{"compound": "CrSi2-type tantalum digermanide", "method": "HSE06", "cell volume per atom [Å³/atom]": 16.0, "experiment": "volume 15.79 Å³/atom (diffraction)"}
{"compound": "L10 RhV", "system": "9 GPa", "method": "SCAN", "cell volume per atom [Å³/atom]": 12.8, "experiment": "RhV (P4/mmm) at ambient pressure: volume 13.58 Å³/atom (diffraction)"}
{"compound": "Cu7Ag", "space_group": "P-6m2", "system": "12 GPa", "method": "PET-OMat-S (machine-learned potential)", "cell volume per atom [Å³/atom]": 12.7}
{"compound": "WMo3S6Se2", "space_group": "Imm2", "system": "at 2 GPa", "method": "GFN1-xTB (tight binding)", "remark": "doubtful: it relaxed to a cell whose proportions differ from the given one's by over 8%", "cell volume per atom [Å³/atom]": 17.4}
{"compound": "LiPdSr2", "space_group": "P4/mmm", "method": "r2SCAN", "cell volume per atom [Å³/atom]": 31.0}
{"compound": "SnIrFeMo", "space_group": "R3m", "method": "PET-OMat-S (machine-learned potential)", "cell volume per atom [Å³/atom]": 15.7}
{"compound": "CaBa2As2", "space_group": "Cmc2_1", "method": "r2SCAN", "cell volume per atom [Å³/atom]": 36.1}
{"compound": "AuAlSiSe4", "space_group": "I-4", "method": "r2SCAN", "cell volume per atom [Å³/atom]": 24.2}
{"compound": "TiSe2 (titanium diselenide)", "space_group": "R-3m", "method": "LDA", "cell volume per atom [Å³/atom]": 20.7, "experiment": "TiSe2 (P-3m1): volume 21.60 Å³/atom (diffraction)"}
{"compound": "HgN3", "space_group": "P21/c", "system": "at 2 GPa", "method": "r2SCAN+D3(BJ)", "cell volume per atom [Å³/atom]": 15.1}
{"compound": "GaZn2Y3", "space_group": "P-3m1", "system": "ε_biax = +1.6% in the (0001) plane", "method": "PBEsol", "cell volume per atom [Å³/atom]": 22.5}
{"compound": "SnNbTiHf", "space_group": "P4mm", "method": "HSE06", "cell volume per atom [Å³/atom]": 19.5}
{"compound": "C2H6N4Se2", "space_group": "P2_1/c", "system": "1.5 GPa", "method": "BEEF-vdW", "cell volume per atom [Å³/atom]": 11.5}
{"compound": "Ag3Cu4", "space_group": "I4/mmm", "system": "-2% biaxial strain in the (001) plane", "method": "r2SCAN", "cell volume per atom [Å³/atom]": 14.0}
{"compound": "CoLiNa2H6", "space_group": "P-3m1", "method": "LDA", "cell volume per atom [Å³/atom]": 9.9}
{"compound": "C2H6Zn", "space_group": "P21/c", "system": "at 3 GPa", "method": "rVV10", "cell volume per atom [Å³/atom]": 8.0, "experiment": "C2H6Zn (P21/c) at ambient pressure: volume 10.61 Å³/atom (150 K, diffraction)"}
{"compound": "AgCoW2", "space_group": "Pmm2", "system": "4 GPa", "method": "r2SCAN", "cell volume per atom [Å³/atom]": 14.4}
{"compound": "AlAg3La2", "space_group": "Fmmm", "method": "PET-OMat-S (machine-learned potential)", "cell volume per atom [Å³/atom]": 24.5}
{"compound": "InPtTi6", "space_group": "Pm-3", "system": "1.5 GPa", "method": "rev-vdW-DF2", "cell volume per atom [Å³/atom]": 16.5}
{"compound": "WNb2HfC3", "space_group": "R3m", "method": "r2SCAN", "cell volume per atom [Å³/atom]": 12.5}
{"compound": "NbTaMo2As6", "space_group": "Cm", "system": "6 GPa", "method": "PET-MAD-S 1.6 (machine-learned potential)", "cell volume per atom [Å³/atom]": 17.5}
{"compound": "Sn3In2Pd3", "space_group": "R-3m", "system": "5 GPa", "method": "PET-OMAD-S (machine-learned potential)", "cell volume per atom [Å³/atom]": 19.0}
{"compound": "ZrSi (zirconium monosilicide)", "space_group": "Cmmm", "method": "optB88-vdW", "cell volume per atom [Å³/atom]": 18.6, "experiment": "ZrSi (Cmcm): volume 17.49 Å³/atom (diffraction)"}
{"compound": "calcium acetylide-III", "method": "r2SCAN", "cell volume per atom [Å³/atom]": 16.2, "experiment": "CaC2 (P-1): volume 16.32 Å³/atom (diffraction)"}
{"compound": "CuIrBa2O6", "space_group": "Fm-3m", "method": "LDA", "cell volume per atom [Å³/atom]": 12.5}
{"compound": "YLa6Se8", "space_group": "Fm-3m", "method": "r2SCAN", "cell volume per atom [Å³/atom]": 29.9}
{"compound": "SrCF", "space_group": "C2/m", "system": "-3% biaxial strain in the (001) plane", "method": "WC", "cell volume per atom [Å³/atom]": 16.6}
{"compound": "Sc6Ni3Zn3BC2", "space_group": "C2/m", "method": "r2SCAN", "cell volume per atom [Å³/atom]": 15.5}
{"compound": "AlGaAs2", "space_group": "Pmm2", "method": "r2SCAN", "cell volume per atom [Å³/atom]": 22.8}
{"compound": "AlTi4N3 MAX phase", "system": "ε_biax = +2% in the (10-10) plane", "method": "GFN1-xTB (tight binding)", "cell volume per atom [Å³/atom]": 10.5, "experiment": "unstrained AlTi4N3 (P63/mmc): volume 11.33 Å³/atom (diffraction)"}
{"compound": "PdWTe3Se", "space_group": "P3m1", "method": "vdW-DF3-opt2", "cell volume per atom [Å³/atom]": 24.3}
{"compound": "Ni4ZrHf2Si4", "space_group": "Immm", "system": "-1% axial strain in the [001] direction", "method": "PBEsol", "cell volume per atom [Å³/atom]": 13.7}